1. cubic perovskite silver metaniobate: r2SCAN meta-GGA electron effective mass 0.44 m₀
2. TlTe2 (space group P-3m1): r²SCAN+rVV10, for the best-conducting or the mean polarisation energy ħω_pl of the lowest plasma resonance (highest-conductivity or mean polarisation) 14.64 eV
3. lanthanum polyphosphate (space group C2/c): r2SCAN meta-GGA atomic volume 14.0 Å3/atom; vs expt.: LaP3O9 (C2221): volume = 13.90 Å³/atom (diffraction)
4. LiZnSi2P (space group R3m): r2SCAN meta-GGA atomic volume 17.4 Å3/atom
5. NbCr2Al (space group P42/mmc), wavelength: 633, thickness: 10: DFT (PBEsol) smallest eigenvalue of the plasma frequency tensor 2.46 eV, reflectivity R(λ = 633 nm) 68 %, localized surface plasmon resonance quality factor −ε1/ε2 at 633 nm 0.16, lightness in CIE L*a*b* colour space 86, color coordinate a* 0.00, b* color value (+ yellow, − blue) 3
6. AcBrF2 (space group R-3m): r²SCAN+rVV10 ρ 6.60 g/cc, energy above the lowest-energy combination of other phases -12 meV/atom, E_coh per atom 5.67 eV per atom
7. Ba3Nb16O23 (space group Cmmm): r2SCAN meta-GGA enthalpy of formation -2.63 eV per atom
8. NaCl-type zirconium monoarsenide: DFT (PBEsol) line resistivity at 8 nm linewidth and 300 K (square cross-section) 41.7 uOhm cm
9. praseodymium(III) hydride (space group I4/mmm): a constant relaxation time in r²SCAN with spin-orbit coupling S (undoped, T = 600 K) -169 μV K⁻¹, thermopower at 600 K for electron doping of 10²⁰ cm⁻³ within the constant scattering time approximation -212 μV K⁻¹, constant-relaxation-time thermoelectric power for 10²⁰ holes/cm³ at 600 K 203 μV K⁻¹
10. CuSbPoI2 (space group P3m1): HSE06+D3 calculated smallest direct band-gap energy Eg,dir 0.93 eV, ρ 6.65 g/cc, energy above the lowest-energy combination of other phases 49 meV/atom
11. ThSiS (space group I4/mmm): r2SCAN meta-GGA ρ 7.37 g/cc, energy above the lowest-energy combination of other phases -32 meV/atom, E_coh per atom 6.02 eV per atom, DOS at EF 0.16 per eV per atom; vs expt.: ThSiS (tetragonal, P4/nmm): density = 7.37 g/cm³ (powder, experimental density)
12. TlYSnCl6 (space group P3): r²SCAN+rVV10 atomic volume 24.6 Å3/atom
13. rhombohedral K2Sn2O3 (space group R-3m): r2SCAN meta-GGA ρ 4.05 g/cc, energy above the lowest-energy combination of other phases 5 meV/atom, E_coh per atom 3.98 eV per atom; vs expt.: density = 3.98 g/cm³ (rhombohedral)
14. rhombohedral lead(II) zirconate (space group R3m): HSE06 hybrid DFT calculated E_gap 4.18 eV
15. RbBa2BiO (space group P4/mmm): r²SCAN+rVV10 magnetization M 0.00 μ_B/atom
16. ReGaSi (space group P4/nmm): r²SCAN+rVV10 ρ 11.64 g/cc, energy above the lowest-energy combination of other phases -64 meV/atom, E_coh per atom 5.63 eV per atom
17. Mo3SiP2 (space group P-62m): r2SCAN meta-GGA phonon-limited resistivity along the most conductive direction at 300 K 13.33 uOhm cm, resistivity anisotropy ρ_max/ρ_min 1.97, Ziman resistivity ρe-ph at T = 77 K (r²SCAN) 1.89 uOhm cm, r2SCAN relative temperature coefficient of the electron-phonon resistivity, d(ln ρ)/dT, at 300 K 0.41 % per K, r2SCAN Drude scattering time τ at 300 K 12.1 fs, unscreened plasma frequency ωp from the r²SCAN functional 4.51 eV
18. Cs2Mg(SeO3)2 (space group R-3m): HSE06 hybrid DFT calculated E_gap 6.00 eV
19. Li3Br3(ClO2)2 (space group P2): r²SCAN+rVV10 total (electronic + ionic) dielectric constant 6.0
20. CaPd2GeSb (space group P4/nmm), element: Ca: PET-MAD, harmonic (on a structure that the potential relaxed and DFT didn't) minimum optical mode frequency at Γ from a machine-learning force field (MLFF, imaginary modes negative) -27 cm⁻¹, MLIP highest zone-center phonon frequency without the non-analytical correction 229 cm⁻¹, lowest cell-doubling zone-boundary phonon frequency (MLIP, imaginary modes shown as negative) -36 cm⁻¹, most negative phonon frequency (MLIP, 0 if no imaginary modes) -36 cm⁻¹, highest phonon frequency from a machine-learned interatomic potential 229 cm⁻¹
21. Cs2SCl5 (space group P4/mmm): r²SCAN+rVV10 calculated Kane parameter Ep for the transition across the lowest direct bandgap 0.04 eV
22. NaBi2H2I (space group P-3m1): r2SCAN meta-GGA calculated E_gap 0.00 eV
23. Pa3Ir3Sb4 (space group I-43d), element: Sb: r²SCAN+rVV10, harmonic frequency of the lowest-lying optic mode at the Brillouin-zone centre (r²SCAN, imaginary taken as negative) 70 cm⁻¹, highest zone-centre mode frequency from r²SCAN, neglecting LO–TO splitting 197 cm⁻¹, r2SCAN minimum phonon frequency ω_min over cell-doubling modes (< 0 if imaginary) 50 cm⁻¹, most negative vibrational frequency with the r2SCAN meta-GGA (0 if all frequencies are real) 0 cm⁻¹, max. phonon freq. (r2SCAN) 197 cm⁻¹, phonon DOS centroid (r2SCAN) 121 cm⁻¹
24. Li4PdH2F2 (space group I4/mmm): r2SCAN meta-GGA atomic volume 8.9 Å3/atom